Compound & Space group & Case & Theory & Remark & V/N [A^3/atom] & experiment \\
\hline
BaSrZrRuO$_{6}$ & No. 47 & - & GGA-PBE & - & 13.8 & - \\
IrCu$_{2}$ & No. 139 & (110)-plane biaxial strain: -0.5% & AM05 & - & 12.3 & - \\
double perovskite Ba$_{2}$LuNbO$_{6}$ & - & - & GGA-PBE & - & 15.0 & - \\
MnFe3 & C2/m & +2% biaxial strain in the (001) plane & MEAM (force field) & - & 12.1 & - \\
ScSi$_{2}$NbTe$_{8}$ & No. 8 & under uniaxial strain of -1.5% in the [010] direction & GGA-PBEsol & - & 26.6 & - \\
ordered Ta$_{0.25}$Nb$_{0.75}$WMo & No. 8 & under uniaxial strain of -1.5% in the [100] direction & SevenNet-0 (machine-learned potential) & - & 16.7 & - \\
CaMgZn$_{4}$As$_{4}$ & No. 10 & (001)-plane biaxial strain: -3.6% & PBEsol+D3(BJ) & - & 18.1 & - \\
HfTaSnS$_{6}$ & No. 156 & P = 4 GPa & PBE+D3(BJ) & - & 19.2 & - \\
rock-salt RbCl & - & P = 0.5 GPa & MS2 & - & 35.0 & RbCl (Fm-3m) at ambient pressure: volume = 35.60 Å³/atom (diffraction) \\
Rb$_{2}$CuSbCl$_{6}$ & No. 225 & - & PET-MAD-S 1.6 (machine-learned potential) & - & 27.3 & - \\
2H-InAs & - & - & PET-OMAD-S (machine-learned potential) & - & 28.3 & InAs (F-43m): volume = 27.79 Å³/atom (diffraction) \\
TiTaRu$_{2}$ & No. 10 & - & PET-OMat-S (machine-learned potential) & - & 15.9 & - \\
KInP$_{2}$Te$_{7}$ & No. 5 & - & GGA-PBEsol & - & 33.5 & - \\
AlB5N6 & Amm2 & - & GFN1-xTB (tight binding) & doubtful: it relaxed to a cell whose proportions differ from the given one's by over 8% & 11.0 & - \\
cubic BaTiO$_{3}$ & - & under uniaxial strain of +2% in the [001] direction & LDA & - & 12.5 & unstrained BaTiO3 (Pm-3m): volume = 12.86 Å³/atom (diffraction) \\
FeCo$_{2}$Ni & No. 12 & under uniaxial strain of +1.5% in the [010] direction & EAM (force field) & - & 11.2 & - \\
PbCaZr$_{2}$O$_{6}$ & No. 121 & - & r²SCAN & - & 13.6 & - \\
InGaO3 & Pnma & - & r2SCAN+rVV10 & - & 10.5 & InGaO3 (P63/mmc): volume = 11.42 Å³/atom (diffraction) \\
Bi$_{3}$AsO$_{7}$ & No. 2 & (001)-plane biaxial strain: +1% & GGA-PBE & - & 15.0 & - \\
YVAs$_{2}$ & No. 123 & (001)-plane biaxial strain: +1.5% & MACE-MPA-0 (machine-learned potential) & - & 21.6 & - \\
AuCdSn$_{8}$ & No. 21 & - & GGA-PBE & - & 27.7 & - \\
ordered Ge$_{0.5}$Si$_{0.5}$O$_{2}$ & No. 5 & (001)-plane biaxial strain: -1.2% & rigid-ion Morse (force field) & - & 17.1 & - \\
ordered Ge$_{0.8125}$Si$_{0.1875}$ & No. 8 & under uniaxial strain of -1.5% in the [010] direction & Tersoff (force field) & - & 21.9 & - \\
18R-ZnS & - & under uniaxial strain of +1% in the [0001] direction & PET-MAD-S 1.6 (machine-learned potential) & - & 19.7 & unstrained ZnS (P63mc): volume = 19.81 Å³/atom (diffraction) \\
Hf$_{2}$Ta$_{3}$WC$_{6}$ & No. 8 & - & GGA-PBE & - & 11.5 & - \\
GeSSe & No. 164 & (0001)-plane biaxial strain: -0.75% & PBE+D3(BJ) & - & 20.5 & - \\
PbSrFeBiO6 & F-43m & at 9 GPa & GGA-PBEsol & not the ground state & 12.6 & - \\
CrTe$_{2}$ & No. 205 & spin-unpolarized & GGA-PBEsol & - & 21.5 & - \\
Ni$_{7}$Si$_{4}$ & No. 187 & (0001)-plane biaxial strain: -0.5% & GGA-PBEsol & - & 11.1 & - \\
PbSnSb$_{2}$ & No. 160 & - & PBE+D3 & - & 41.6 & - \\
NaMn$_{2}$InTe$_{4}$ & No. 121 & under uniaxial strain of +1.5% in the [110] direction & GGA-PBE & - & 34.8 & - \\
ordered In$_{0.4}$Ga$_{0.2}$Al$_{0.4}$N & No. 160 & - & GGA-PBEsol & - & 12.6 & - \\